Simulation summary

Crystal & Space group & Case & Functional & Remark & Result & experiment \\
\hline
In3NP2 & P3m1 & - & r²SCAN & - & cell volume per atom 22 Å³ per atom & - \\
rocksalt AgI & - & - & PBE+D3 & - & cell volume per atom 29 Å³ per atom & AgI (P6mm): volume 34.45 Å³/atom (diffraction) \\
ZrSiC2 & P63mc & +1% biaxial strain in the (0001) plane & GGA-PBEsol & - & energy relative to the unstrained structure 2.556 meV atom⁻¹; average in-plane stress (tensile positive) 3.124 GPa & - \\
Ga2AlN3 & Cm & +1.5% uniaxial strain along [100] & HSE06@PBE & - & calculated lowest direct band-gap energy E_dir 3.775 eV & Ga2AlN3 (alloy, P63mc): band gap 4.09 eV (film, photoluminescence peak) \\
Ba2InSbSe5 & Cmc21 & +3% biaxial strain in the (001) plane, other dimensions held & DFT-LDA & - & mean nearest-neighbour distance 2.789 Å; shortest Ba–neighbor distance in the first coordination shell 3.272 Å; distance from barium to the furthest atom in its first coordination sphere 3.612 Å & - \\
Pt4TiSi3 & Pm & - & GGA-PBEsol & - & crystallographic density D_x 12.31 g/cm^3; mean nearest-neighbour distance 2.412 Å; a-axis lattice constant 5.747 Å; b-axis lattice constant 3.673 Å; unit-cell parameter c 5.848 Å; interaxial angle β in the conventional cell 94.01 deg & - \\
KScN2I2 & P4/mbm & - & TPSS & - & calculated bandgap 0.0 eV & - \\
NaLiFe2Bi2 & P4mm & - & GGA-PBEsol & doubtful & spin polarisation of the electronic states near the Fermi level 25.90 % & - \\
α-quartz SiO2 & P3221 & +2% biaxial strain in the (0001) plane & GGA-PBE & without LO-TO splitting & maximum zone-center phonon frequency (no LO-TO splitting) 1142 cm^-1 & unstrained SiO2 (P3221): highest zone-centre phonon 1157 cm⁻¹ (1.5 K, infrared reflectivity fit) \\
Sn2TiTaO6 & Pmm2 & -1% biaxial strain in the (001) plane & GGA-PBEsol & - & cell volume per atom 13 Å³ per atom & - \\
WPCl & P-6m2 & at 0.5 GPa & LDA (VWN) & - & near-Fermi-level density of states (DOS, window half-width ≈ 0.2 eV) 0.647 states/eV per atom & - \\
Sr2TiBiO6 & P4/mmm & - & MACE-MPA-0 (machine-learned potential) & - & cell volume per atom 14 Å³ per atom & - \\